Computed values

## cubic zinc cadmium fluoride Zn$_3$CdF$_8$ in Pm$\bar{3}$m, cubic
PBE results
density: 5.484 g/cm³
mean distance to the nearest neighbour: 2.231 Å
lattice constant a: 5.186 Å
mean distance from the Zn site to its 8 nearest neighbours: 2.224 Å

## orthorhombic zirconium tantalum molybdenum silicide Zr$_2$TaMoSi$_4$ in Pmm2, orthorhombic
PBEsol results
density: 7.220 g/cm³
mean distance to the nearest neighbour: 2.588 Å
lattice constant a: 3.618 Å
lattice constant b: 7.372 Å
lattice constant c: 4.929 Å
mean distance from the Zr site to its 12 nearest neighbours: 2.939 Å

## In3Ag5O4 in Pm
PBEsol results
density: 7.570 g/cm³
mean distance to the nearest neighbour: 2.114 Å
lattice constant a: 4.859 Å
lattice constant b: 6.457 Å
lattice constant c: 6.629 Å
β of the conventional cell: 91.55 °

## L10 iron palladium
PBE results
density: 9.740 g/cm³
mean distance to the nearest neighbour: 2.687 Å
lattice constant a: 2.709 Å
lattice constant c: 3.770 Å
shortest distance from Pd to another atom: 2.687 Å
lab value: a = 2.73, c = 3.73 Å (L1_0, small primitive tetragonal cell)

## monoclinic zirconium niobium silicide ZrNbSi$_4$ in C2/m, monoclinic
r²SCAN results
density: 5.192 g/cm³
mean distance to the nearest neighbour: 2.530 Å
lattice constant a: 14.50 Å
lattice constant b: 3.615 Å
lattice constant c: 7.237 Å
β of the conventional cell: 90.08 °

## tetragonal thallium lead chromium oxide Tl$_2$Pb$_2$CrO$_6$ in I4/mmm, tetragonal
PBE results
density: 9.521 g/cm³
mean distance to the nearest neighbour: 2.238 Å
lattice constant a: 3.718 Å
lattice constant c: 24.51 Å
mean distance from the Cr site to its 4 nearest neighbours: 1.859 Å

## monoclinic PbWSi$_2$O$_8$ in Pm, monoclinic
PBE results
density: 6.786 g/cm³
mean distance to the nearest neighbour: 1.840 Å
lattice constant a: 4.453 Å
lattice constant b: 2.885 Å
lattice constant c: 11.13 Å
β of the conventional cell: 100.1 °

## monoclinic TiNbMo$_2$ intermetallic in P2/m, monoclinic
PBEsol results
density: 8.717 g/cm³
mean distance to the nearest neighbour: 2.702 Å
lattice constant a: 2.792 Å
lattice constant b: 4.379 Å
lattice constant c: 5.254 Å
β of the conventional cell: 99.42 °

## tetragonal cobalt zirconium silicide Co$_2$ZrSi$_6$ in I4/mmm, tetragonal
PBE results
density: 4.686 g/cm³
mean distance to the nearest neighbour: 2.375 Å
lattice constant a: 3.671 Å
lattice constant c: 19.86 Å
mean distance from the Zr site to its 8 nearest neighbours: 2.809 Å

## InAl2P3 in Imm2
PBEsol results
density: 3.302 g/cm³
mean distance to the nearest neighbour: 2.390 Å
lattice constant a: 3.958 Å
lattice constant b: 11.87 Å
lattice constant c: 5.602 Å
mean distance from the Al site to its 4 nearest neighbours: 2.374 Å

## rhombohedral nickel stannate (NiSnO$_3$) in R3c, rhombohedral
r²SCAN results
density: 6.808 g/cm³
mean distance to the nearest neighbour: 2.038 Å
lattice constant a: 5.216 Å
lattice constant c: 14.00 Å
mean distance from the Sn site to its 6 nearest neighbours: 2.085 Å

## tetragonal magnesium metatitanate (MgTiO$_3$) in P4mm, tetragonal
PBE+D3(BJ) results
density: 3.203 g/cm³
mean distance to the nearest neighbour: 1.881 Å
lattice constant a: 3.700 Å
lattice constant c: 4.551 Å
mean distance from the Ti site to its 5 nearest neighbours: 1.907 Å
lab value: MgTiO3 (geikielite, R-3): density 4.05 g/cm³ (natural mineral, specific gravity)

## zinc-blende cuprous chloride, [001] axis strained uniaxially by +2%
PBEsol results
density: 4.422 g/cm³
mean distance to the nearest neighbour: 2.294 Å
shortest distance from Cl to its first shell of neighbours: 2.294 Å
longest distance from Cl to its first shell of neighbours: 2.294 Å
mean transverse strain: -0.913 %
lab value: unstrained CuCl (nantokite, F-43m): density 4.14 g/cm³ (measured specific gravity)

## orthorhombic Pb$_2$GeSiO$_8$ in Cmm2, orthorhombic
PBEsol results
density: 7.977 g/cm³
mean distance to the nearest neighbour: 1.893 Å
lattice constant a: 6.532 Å
lattice constant b: 6.558 Å
lattice constant c: 6.252 Å
mean distance from the Pb site to its 6 nearest neighbours: 2.150 Å

## orthorhombic Hg$_3$Se$_2$Te in Imm2, orthorhombic
PBE results
density: 7.509 g/cm³
mean distance to the nearest neighbour: 2.742 Å
lattice constant a: 4.529 Å
lattice constant c: 6.382 Å
mean distance from the Hg site to its 4 nearest neighbours: 2.771 Å

## hexagonal hafnium titanium nitride HfTiN$_2$ in P$\bar{6}$m2, hexagonal
r²SCAN results
density: 9.993 g/cm³
mean distance to the nearest neighbour: 2.184 Å
lattice constant a: 3.046 Å
lattice constant c: 5.262 Å
mean distance from the Ti site to its 6 nearest neighbours: 2.172 Å

## Fe3Ir3AsP2 in Pm
PBE results
density: 12.21 g/cm³
mean distance to the nearest neighbour: 2.293 Å
lattice constant a: 6.050 Å
lattice constant b: 3.685 Å
lattice constant c: 6.092 Å
β of the conventional cell: 118.0 °

## hexagonal tin(IV) selenide (SnSe$_2$) in P6$_2$22, hexagonal
PBE results
density: 3.543 g/cm³
mean distance to the nearest neighbour: 2.586 Å
lattice constant a: 7.483 Å
lattice constant c: 8.021 Å
mean distance from the Se site to its 2 nearest neighbours: 2.586 Å
lab value: SnSe2 (trigonal, P-3m1): density 6.01 g/cm³

## 2H-CuInO2 in P63/mmc
PBE results
density: 6.138 g/cm³
mean distance to the nearest neighbour: 1.938 Å
lattice constant a: 3.360 Å
lattice constant c: 11.64 Å
mean distance from the In site to its 6 nearest neighbours: 2.213 Å

## rock-salt gallium(III) phosphide in Fm$\bar{3}$m, cubic
PBEsol results
density: 5.088 g/cm³
mean distance to the nearest neighbour: 2.542 Å
lattice constant a: 5.085 Å
mean distance from the Ga site to its 6 nearest neighbours: 2.542 Å
lab value: GaP (zincblende, F-43m): density 4.13 g/cm³ (300 K)

## SrCaHfIrO6 in I-4
PBEsol results
density: 7.932 g/cm³
mean distance to the nearest neighbour: 2.101 Å
lattice constant a: 5.563 Å
lattice constant c: 8.042 Å
mean distance from the Ir site to its 6 nearest neighbours: 1.992 Å

## HfZr2S6 in Immm
PBEsol results
density: 5.205 g/cm³
mean distance to the nearest neighbour: 2.661 Å
lattice constant a: 4.378 Å
lattice constant b: 6.174 Å
lattice constant c: 13.06 Å
mean distance from the S site to its 4 nearest neighbours: 2.674 Å

## cubic Sr$_4$Te$_3$Se in Pm$\bar{3}$m, cubic
PBEsol results
density: 4.875 g/cm³
mean distance to the nearest neighbour: 3.258 Å
lattice constant a: 6.516 Å
mean distance from the Sr site to its 6 nearest neighbours: 3.258 Å

## L12 lanthanum tristannide in Pm$\bar{3}$m, cubic, [001] axis strained uniaxially by +1.5%
PBEsol results
density: 7.720 g/cm³
mean distance to the nearest neighbour: 3.329 Å
shortest distance from Sn to its first shell of neighbours: 3.329 Å
longest distance from Sn to its first shell of neighbours: 3.363 Å
mean transverse strain: -0.489 %

## SiSnGe2O8 in P2/m
PBEsol results
density: 6.000 g/cm³
mean distance to the nearest neighbour: 1.867 Å
lattice constant a: 4.424 Å
lattice constant b: 2.924 Å
lattice constant c: 8.989 Å
β of the conventional cell: 90.21 °

## hexagonal strontium zirconium telluride SrZrTe$_3$ in P6$_3$/mmc, hexagonal
PBE results
density: 5.528 g/cm³
mean distance to the nearest neighbour: 3.090 Å
lattice constant a: 7.714 Å
lattice constant c: 6.547 Å
mean distance from the Sr site to its 12 nearest neighbours: 3.865 Å

## Ta3Mn3Al2 in R3m
PBE results
remark: doubtful
density: 10.84 g/cm³
mean distance to the nearest neighbour: 2.589 Å
lattice constant a: 4.333 Å
lattice constant c: 21.53 Å
mean distance from the Ta site to its 8 nearest neighbours: 2.691 Å

## C15 Pt$_2$Gd
PBEsol results
density: 16.48 g/cm³
mean distance to the nearest neighbour: 2.846 Å
lattice constant a: 7.613 Å
mean distance from the Pt site to its 6 nearest neighbours: 2.692 Å
lab value: a = 7.577 Å (C15 Cu2Mg type)

## tetragonal aluminium phosphate (AlPO$_4$) in I$\bar{4}$, tetragonal
r²SCAN results
density: 2.186 g/cm³
lattice constant a: 5.008 Å
lattice constant c: 7.386 Å
mean distance from the Al site to its 4 nearest neighbours: 1.736 Å
lab value: a = 4.85, c = 6.6 Å (diffraction); AlPO4 (phase not stated): density 2.59 g/cm³ (298 K, hexagonal)

## tetragonal InAgKCsCl$_6$ in P4$_2$/mmc, tetragonal
PBEsol results
density: 3.624 g/cm³
mean distance to the nearest neighbour: 2.747 Å
lattice constant a: 7.350 Å
lattice constant c: 10.30 Å

## magnesiochromite (magnesium chromite)
PBEsol results
remark: not the ground state
density: 4.420 g/cm³
mean distance to the nearest neighbour: 1.979 Å
lattice constant a: 8.330 Å
mean distance from the Cr site to its 6 nearest neighbours: 1.988 Å
lab value: density 4.41 g/cm³ (spinel, specific gravity), a = 8.333 Å (picrochromite, spinel, 299 K, X-ray diffraction)

## hexagonal gold silver antimonide Au$_2$AgSb in P$\bar{6}$m2, hexagonal
PBEsol results
density: 12.20 g/cm³
mean distance from the Sb site to its 6 nearest neighbours: 2.807 Å